First-principles data

hafnium(IV) silicate (space group P3̄m1, #164) by HSEsol -> calculated bandgap 5.39 eV; vs experimental value: HfSiO4 (amorphous): band gap 6.0 eV
ReMoS₂Se₂ (space group Pm, #6) by PBE+D3(BJ) -> D(E) averaged from about 0.2 eV below to about 0.2 eV above EF 0.454 states/eV per atom
Sn2Ge2SSe3 (space group Pm), +2.4% uniaxial strain along [100], other dimensions held by rev-vdW-DF2 -> strain-induced change in total energy 1.383 meV atom⁻¹, uniaxial stress (+ tensile, − compressive) 0.837 GPa
rutile HfO2 (space group P42/mnm) by DFT-PBE (remark: doubtful: it includes the strain energy of another functional's geometry) -> formation energy -3.60 eV per atom; vs experimental value: HfO2 (phase not stated): formation enthalpy -1140 kJ/mol, or -3.94 eV/atom (298 K)
SnS (space group Fm-3m), on the lattice of SnSe by DFT-PBE -> average distance from each atom to its closest neighbor 3.026 Å, average S-site bond length (6 nearest neighbors) 3.026 Å
Zn₅HgSe₂Te₄ (space group P3m1, #156) by PET-MAD-S 1.6 (machine-learned potential) -> formation energy -0.57 eV per atom
Li₃Pd (space group I4/mmm, #139) by PW91 -> D(E) averaged from about 0.2 eV below to about 0.2 eV above EF 0.297 states/eV per atom
InGaAl₂P₄ (space group P3m1, #156), -1.5% biaxial strain in the (0001) plane by DFT-PBEsol -> calculated minimum direct band gap 1.207 eV
GeSi₃ (space group R3m, #160), at 3 GPa by B3PW91 -> calculated bandgap 1.59 eV
Be₂Zn₂STe₃ (space group Cm, #8) by PET-OMAD-S (machine-learned potential) -> compression modulus 59 GPa
Ni₄GeSi₃ (space group P2₁/m, #11) by SevenNet-0 (machine-learned potential) -> volume per atom 12.5 Å^3/atom
Zr3C (space group R-3c) by DFT-PBEsol -> DOS at EF 0.878 states/eV per atom, G_Hill 62.91 GPa, Hill-averaged Young's modulus 162.5 GPa, c11 217.2 GPa, c12 83.63 GPa, c13 84.25 GPa
CuPt-ordered Ga₂PAs by DFT-PBEsol -> cell length a 3.923 Å, unit-cell edge length c 19.23 Å, theoretical density 4.767 g/cm³, average distance from each atom to its closest neighbor 2.380 Å
Ge2MoCrTe6, sheet, +2% biaxial strain in its plane by DFT (r2SCAN) -> IP 5.54 eV
NbVO₅ (space group Cm, #8), +2.4% biaxial strain in the (010) plane, other dimensions held by DFT-PBEsol -> average distance from each atom to its closest neighbor 1.761 Å, maximum first-shell V–neighbour separation r_max 2.103 Å
SnWO₅ (space group Pm, #6), at 8 GPa by DFT-PBE -> cell length a 3.733 Å, unit-cell parameter b 3.749 Å, unit-cell edge length c 6.504 Å, theoretical density 6.992 g/cm³, average distance from each atom to its closest neighbor 1.900 Å, shortest O–neighbor distance in the first coordination shell 1.806 Å
HgZnSe₂ (space group R3m, #160), +2.4% biaxial strain in the (11-20) plane by DFT (LDA) -> volume per atom 25.4 Å^3/atom
Mg₃ZnSe₄ (space group P4̄3m, #215) by DFT (r2SCAN) -> average electron effective mass 0.20 m0
HfZrSi₂O₈ (space group Cmm2, #35) by DFT-PBE -> volume per atom 10.4 Å^3/atom
K₂InBiI₆ (space group Fm3̄m, #225), at 4.5 GPa by PET-OMAD-S (machine-learned potential) -> volume per atom 38.5 Å^3/atom
NbTi₃O₈ (space group P2/m, #10), +0.5% biaxial strain in the (010) plane by DFT-PBEsol -> strain-induced change in total energy 0.456 meV atom⁻¹, mean in-plane stress (negative in compression) 1.840 GPa
NbS₂Cl₂ (space group C2/m, #12), -0.8% uniaxial strain along [100] by DFT (LDA) (remark: doubtful) -> average electron effective mass 0.73 m0
ZB gallium monoarsenide by DFT-PBEsol (remark: without LO-TO splitting) -> ω_max(Γ) 263 cm^-1; vs experimental value: highest zone-centre phonon 269.1 cm⁻¹ (polycrystal, 295 K, micro-Raman)
PdNi₃Sn₂Si₂ (space group Pm, #6), -1% biaxial strain in the (001) plane by DFT-PBEsol -> maximum first-shell Si–neighbour separation r_max 2.478 Å, relative change in the (001) interplanar spacing 1.396 %
PbCdTe₂ (space group P3m1, #156) by PET-OMat-S (machine-learned potential) -> c11 33.90 GPa, c12 19.03 GPa, c13 20.32 GPa, c33 40.04 GPa, c44 -3.72 GPa
WMo₃S₆Se₂ (space group Cm, #8), +1.5% biaxial strain in the (100) plane by GFN1-xTB (tight binding) (remark: doubtful: it relaxed to a cell whose proportions differ from the given one's by over 8%) -> hole eff. mass (directional harmonic avg.) 0.855 m0, strain-induced change in total energy 4.756 meV atom⁻¹, mean in-plane stress (negative in compression) 2.723 GPa
Mg₃Ti₂O₇ (space group Cmc2₁, #36), -1.2% biaxial strain in the (001) plane by DFT-PBEsol -> cell length a 17.51 Å, unit-cell parameter b 5.063 Å, unit-cell edge length c 5.354 Å, theoretical density 3.928 g/cm³, average distance from each atom to its closest neighbor 1.927 Å, shortest Ti–neighbor distance in the first coordination shell 1.894 Å
NiZnTi₂O₆ (space group R3, #146) by WC (remark: doubtful) -> hole eff. mass (directional harmonic avg.) 4.342 m0
SnTe (space group R-3m), on the lattice of GeTe by DFT-PBE (remark: doubtful) -> D(E) averaged from about 0.2 eV below to about 0.2 eV above EF 0.098 states/eV per atom
Ca₄SbBiO (space group I4mm, #107) by MACE-MPA-0 (machine-learned potential) -> G_Hill 31.16 GPa, Hill-averaged Young's modulus 75.52 GPa, c11 89.80 GPa, c12 25.98 GPa, c13 23.56 GPa, c33 70.10 GPa
TaWS₂Se₂ (space group P3m1, #156), +1.2% uniaxial strain along [1-100] by PBE+D3(BJ) -> volume per atom 19.5 Å^3/atom
scandium orthotantalate (space group P2₁/c, #14), -2.4% biaxial strain in the (001) plane by PET-OMat-S (machine-learned potential) -> strain-induced change in total energy 12.79 meV atom⁻¹, mean in-plane stress (negative in compression) -7.048 GPa